Computed values

formula & symmetry & case & method & remark & result & expt. \\
\hline
HoCoGe & Pnma, no. 62 & - & r2SCAN meta-GGA & - & density 9.47 g/cm³; states at Fermi level 0.83 per eV per atom & - \\
LaCu₂Sb₂ & P4/nmm, no. 129 & - & r2SCAN meta-GGA & - & net moment 0.00 μB per atom & - \\
HgSc₂O₄ & Fd-3m, no. 227 & - & r²SCANh & - & net moment 0.00 μB per atom & - \\
MgTi₃N₄ & Pm-3m, no. 221 & - & r2SCAN meta-GGA & - & net moment 0.00 μB per atom & - \\
TlAs₃O₈ & P-3, no. 147 & - & HSE06 hybrid DFT & - & net moment 0.00 μB per atom & - \\
Sc₄GeTe₃ & Cmmm, no. 65 & - & r²SCAN+rVV10 & - & density 5.44 g/cm³; energy above competing phases 13 meV/atom; cohesive energy 4.82 eV/atom; states at Fermi level 0.48 per eV per atom & - \\
Na2O & Fm-3m & - & HSEsol & - & volume 13.6 Å³ per atom & volume = 14.25 Å³/atom (diffraction) \\
DyAsO₄ & I4₁/amd, no. 141 & (1 0 0) facet & r2SCAN meta-GGA & 4f levels left out & ionization potential 7.80 eV & - \\
Cu2ZnSiTe4 & I-4 & - & strained cells' stresses (r²SCAN+rVV10) & - & longitudinal modulus, as AMSET was given it 97 GPa & - \\
Ti₅Si₃B & P6₃/mcm, no. 193 & - & r2SCAN meta-GGA & - & volume 13.9 Å³ per atom & - \\
Pb2YSbO6 & C2/c & - & a photodiode's simulation (drift-diffusion, with HSE06's gap and carriers and r²SCAN+rVV10's spectrum) & - & bandwidth-efficiency product 0.00 GHz & - \\
ordered PbTe₀.₅S₀.₅ & R-3m, no. 166 & - & HSE06 hybrid DFT & - & volume 30.4 Å³ per atom & - \\